Compound, Symmetry, Case, expt., Theory, Remark, Result
tetragonal CoPt8, I4/mmm, +1.5% biaxial strain in the (001) plane, -, HSE03, -, computed band gap 0.00 eV
YSeO3F, P21/m, +1.5% uniaxial strain along [100], -, r2SCAN+D3(BJ)-ATM, without LO-TO splitting, highest zone-center phonon frequency 867 cm-1
trigonal Cd6STe5, P-3m1, -, -, DFT-PBEsol, -, shear modulus (Hill average) 23.32 GPa; Young's modulus (Hill average) 61.91 GPa; elastic constant C11 87.15 GPa; elastic constant C12 44.96 GPa; elastic constant C13 46.81 GPa; elastic constant C33 86.07 GPa
hexagonal delafossite YCuO2, -, -, YCuO2 (phase not stated): optical gap 3.5 eV, hybrid DFT (HSE06), -, computed band gap 4.15 eV
trigonal TiV2CN2, P-3m1, -, -, HSEsol, without LO-TO splitting, highest zone-center phonon frequency 713 cm-1
rhombohedral GaAl3P2Sb2, R3m, -, -, r2SCAN+SOC, -, volume 24.7 Å³/atom
orthorhombic BaMg2Ge2, Fmmm, -, BaMg2Ge2 (I4/mmm): volume 24.71 Å³/atom (diffraction), DFT (r2SCAN), -, volume 24.7 Å³/atom
trigonal Be4CdZn3S8, P3m1, -, -, DFT (r2SCAN), -, lowest optical phonon at the zone centre (negative if imaginary) 35.09 cm⁻¹; mean lattice thermal conductivity at 300 K 12.94 W/(m K); lattice thermal conductivity across the c axis at 300 K 15.48 W/(m K); lattice thermal conductivity along the c axis at 300 K 7.881 W/(m K); mean lattice thermal conductivity at 300 K with a single isotope of each element 13.59 W/(m K)
TaV2 Laves phase, Fd-3m, -1% uniaxial strain along [110], unstrained TaV2 (Fd-3m): volume 15.29 Å³/atom (diffraction), hybrid DFT (HSE06), -, volume 14.8 Å³/atom
Au2SnSb, R-3m, +0.75% biaxial strain in the (11-20) plane, -, optB88-vdW, -, "density of states within about 0.2 eV of the Fermi level 0.501 states/eV per atom; mean Fermi velocity 9.429 10⁵ m/s; energy relative to the unstrained cell 0.715 meV/atom; mean in-plane stress, positive in tension 0.554 GPa"
tetragonal CuAgIn4, P4/mmm, -, -, SevenNet-l3i5 (machine-learned potential), -, lowest optical phonon at the zone centre (negative if imaginary) 49.42 cm⁻¹
LiFeF4, Cmmm, -, -, MS1, -, net magnetic moment 0.00 μB/atom